First-principles data

crystal; space group; case; experiment; theory; calculated bandgap [eV]
As1 Hg1 Sb1; #160; -; -; PBEsol; 0.00
Na2ZnSiSe4; I-4; -; -; LDA; 2.15
AlB2-type ScB2; P6/mmm; -; band gap 0 eV (a metal, no gap); PBEsol; 0.00
Cu1 Ge1 Hg1 Na1 S4; #5; -; -; LDA; 0.43
Bi1 Si1 Te3; #148; 2D sheet, number of layers: 2; bulk Bi1 Si1 Te3 (R-3): band gap 0.25 eV (infrared absorption edge); MS1; 1.33
TlAlPo2; I4/mcm; (100) surface, 8.6 Å film; -; sX-LDA; 0.83
Cu4 Sc1 Zr3; #123; -; -; optB88-vdW; 0.00
Sc2InN; P63/mmc; (10-10) surface, 11.2 Å film; -; HSE06; 0.00
Al2 As4 Si1 Zn1; #121; -; -; PBEsol; 1.20
In2 O6 Sn1 Sr1; -; (11-20) slab, thickness t ≈ 11 Å (ordered-cell indices), S substitution at the outermost O sites; -; r2SCAN; 2.12
Cd2 O7 Ta2; #12; -; Cd2 O7 Ta2 (Fd-3m): band gap 3.35 eV; HSE06; 4.61
Hf1 Se1 Te3 Zr1; #1; -; -; r²SCAN+D3(BJ); 0.00
Mo3 Nb1 S8; #8; 2D sheet, number of layers: 2; -; HSE06+D3(BJ); 0.00
Pd1 Sr1 Te1 (11-20); #187; 6.9 Å thin film; -; HSE06; 1.16
Ca4 Ir1; #141; -; -; HSE06; 0.00
Zr2TaSnSe8; Pm; sheet, 1 layer; -; r²SCAN+D3(BJ); 0.00
SrTiO3; P21/m; (010) surface, 7.7 Å film; bulk SrTiO3 (cubic perovskite, Pm-3m): band gap 3.2 eV; HSE06; 5.15
Bi2 Po2 S1; #166; 2D sheet, number of layers: 2; -; SG4; 0.31
IrCuZnGa; I-4m2; (100) surface, 7.6 Å film; -; HSE06; 0.00
EuNiGe3; I4mm; (100) surface, 6.4 Å film; bulk EuNiGe3 (I4mm): band gap 0 eV (metallic, no gap); HSE06; 0.00
Ag2 Cd1 Ge1 Se1 Te3 (010); #8; 13.3 Å thin film; -; HSE06; 1.14
Ru1 Zn4 (110); #87; 8.8 Å thin film; -; HSE06; 0.00
Mg3PdGa2Al3; P-62m; (10-10) surface, 17.8 Å film; -; HSE06; 0.00
Hg2 Te3 Zn1 (11-20); #156; 4.5 Å thin film; -; PBEsol; 1.57